Computed values

ScTiCu in P4/nmm, tetragonal; PET-OMat-S (machine-learned potential); modulus of rigidity (Hill average): 42.18 GPa; modulus of elasticity (Hill average): 109.7 GPa; C11: 139.6 GPa; C12: 50.53 GPa; C13: 76.06 GPa; C33: 140.8 GPa
MgGa2Se2S2 in C2, monoclinic, at the lattice parameters of MgAl2Se2S2; DD-r²SCANH; computed VBM–CBM gap: 3.1 eV
τ-MnAl; WC; net magnetization: 1.2 μ_B/atom
Sr2Pt4AgSb3 in P-4m2, tetragonal, uniaxial strain ∥ [001]: -4.5%, transverse dimensions constant; rVV10; computed VBM–CBM gap: 0.0 eV
Sn3SeTe2 in C2/c, monoclinic, -0.8% biaxial strain parallel to (001); SOGGA; mean atomic volume: 29 Å^3/atom
Cr4SiN3 in P63/mmc, hexagonal, at the lattice parameters of Cr4AlN3; hybrid DFT (HSE06); computed VBM–CBM gap: 0.0 eV
TiNbSi4 in F222, orthorhombic, uniaxial strain ∥ [010]: -3.6%, transverse dimensions constant; SCAN; density of states within about 0.2 eV of the Fermi energy: 0.239 states/eV per atom
M'-LuTaO4; hybrid DFT (HSE06); computed VBM–CBM gap: 5.7 eV
Ta4InC2As in P-6m2, hexagonal; DFT-PBEsol; enthalpy of formation: -0.6 eV atom⁻¹
LaScO3 in P3m1, trigonal; hybrid DFT (HSE06); computed VBM–CBM gap: 5.2 eV [experiment: LaScO3 (Pnma): band gap 6.0 eV (onset of optical conductivity)]
CeRuAsO in P4/nmm; DFT-PBEsol; B0: 120 GPa
ScAg5As in P4/mmm, tetragonal; r²SCAN+rVV10; density of states within about 0.2 eV of the Fermi energy: 0.510 states/eV per atom